Simulation summary

MACE-MPA-0 (machine-learned potential) predicts that Ta2LaKO6 (P4/mmm) has a volume of 13.3 Å³ per atom.
PBEsol gives Al2GeSiO7 (Cm) a volume of 10.6 Å³ per atom.
MACE-MPA-0 (machine-learned potential) gives GaNi2 (P63/mmc) a volume of 11.9 Å³ per atom.
PBEsol predicts that GaLiCs2Br6 (P4/mmm) has a volume of 30.7 Å³ per atom.
PBE predicts that PbSi5C3Ge3 (P3m1) has a volume of 17.4 Å³ per atom.
PBE predicts that PtAgRh3 (R3m) has a volume of 15.1 Å³ per atom.
EAM (force field) predicts that L12 PdAu3 (Pm-3m) (-3% uniaxial strain along [001]) has a volume of 16.4 Å³ per atom.
PBE gives Ta2O5 (Pmmn) (-2.25% uniaxial strain along [010]) a volume of 14.0 Å³ per atom. Experimentally, unstrained Ta2O5 (Pmmm) has a volume of 12.73 Å³/atom (diffraction).
rev-vdW-DF2 gives PbBr2 (Pnma) (-1% uniaxial strain along [100]) a volume of 36.2 Å³ per atom.
LDA gives KNaGeAs2 (Ima2) a volume of 26.8 Å³ per atom.
PBEsol gives AlBNP (Cm) a volume of 11.8 Å³ per atom.
PBEsol predicts that Bi2Cd2S4IBr (Cm) (+2.4% biaxial strain in the (001) plane) has a volume of 25.9 Å³ per atom.
rigid-ion Morse (force field) gives TiZrSr2O6 (I4/m) (-1.5% uniaxial strain along [110]) a volume of 13.0 Å³ per atom.
PET-OMat-S (machine-learned potential) gives Sn2CGe (P3m1) (+1% uniaxial strain along [0001]) a volume of 22.9 Å³ per atom.
PBEsol gives Cd2SeTe (Cm) (+1% biaxial strain in the (001) plane) a volume of 31.5 Å³ per atom.
rev-vdW-DF2 gives MoVS4 (P-6m2) a volume of 17.4 Å³ per atom.